Formula  Space group  Case  experiment  Method  Average volume per atom [Å3/atom]
FeCo₃Pd  #2  +1.5% uniaxial strain along [010]  -  PBEsol  11.6
MgZrGa₆  #8  -  -  r2SCAN  17.2
Ca₄RuO₆  #167  -0.8% uniaxial strain along [0001]  -  MACE-MPA-0 (machine-learned potential)  13.1
TiO  Fm-3m  -  volume 9.89 Å³/atom (diffraction)  MACE-MPA-0 (machine-learned potential)  9.7
Rb2Zn3Cd5P2As4  Fmm2  -  -  r2SCAN  24.8
2H-WSSe  -  -  -  rev-vdW-DF2  19.2
RhSn₂  #140  +2% biaxial strain in the (110) plane  unstrained RhSn2 (I4/mcm): volume 19.37 Å³/atom (diffraction)  PBEsol  19.9
W2MoCrN4  P-6m2  -  -  PET-OMat-S (machine-learned potential)  9.8
C  Cmcm  -  C (Fd-3m): volume 5.67 Å³/atom (313 K, diffraction)  PET-MAD-S 1.6 (machine-learned potential)  6.2
TaTcIrAl  #216  -  -  PET-MAD-S 1.6 (machine-learned potential)  14.9
Ga4N2PSb  Amm2  -  -  r2SCAN  17.2
ilmenite-type MgGeO₃  -  -0.5% uniaxial strain along [0001]  unstrained MgGeO3 (R-3): volume 9.67 Å³/atom (diffraction)  HSE06  9.6